PET-OMAD-S (machine-learned potential) predicts that Be2TeO (No. 8) has a mean atomic volume of 16.2 Å³ per atom. PET-OMAD-S (machine-learned potential) gives AuPO4 (No. 15) (remark: doubtful: it relaxed to a cell whose proportions differ from the given one's by over 8%) a mean atomic volume of 14.6 Å³ per atom. SCAN+rVV10 predicts that GeBiSe3 (P-31m) has a mean atomic volume of 27.9 Å³ per atom. PET-MAD-S 1.6+D3(BJ) (machine-learned potential) predicts that potassium silver platinum fluoride (KAgPtF6) (No. 149) has a mean atomic volume of 17.4 Å³ per atom. r2SCAN+rVV10 predicts that tin oxide (SnO) (No. 29) has a mean atomic volume of 19.0 Å³ per atom. When SnO (P4/nmm) is measured, the volume is 17.48 Å³/atom (diffraction). HSEsol predicts that TaSi2C3 (No. 156) ([0001] axis strained uniaxially by -1%) has a mean atomic volume of 11.4 Å³ per atom. r2SCAN+D3(BJ) gives TiZrPtS6 (P3m1) a mean atomic volume of 20.2 Å³ per atom. r²SCAN gives Sr2Ca2SbBiO (No. 107) ([001] axis strained uniaxially by -2%) a mean atomic volume of 27.9 Å³ per atom. HSEsol predicts that In4N2PSb (No. 156) (ε_biax = -3% in the (0001) plane) has a mean atomic volume of 20.5 Å³ per atom. GGA-PBEsol gives HgCu2GeS2Te2 (No. 5) (ε_biax = -2% in the (010) plane) a mean atomic volume of 23.1 Å³ per atom. LDA predicts that zirconium ruthenium germanide (ZrRu2Ge) (No. 123) has a mean atomic volume of 14.7 Å³ per atom. vdW-DF2 predicts that cadmium tin oxide (CdSn3O4) (No. 38) (ε_biax = -1% in the (001) plane) has a mean atomic volume of 20.8 Å³ per atom.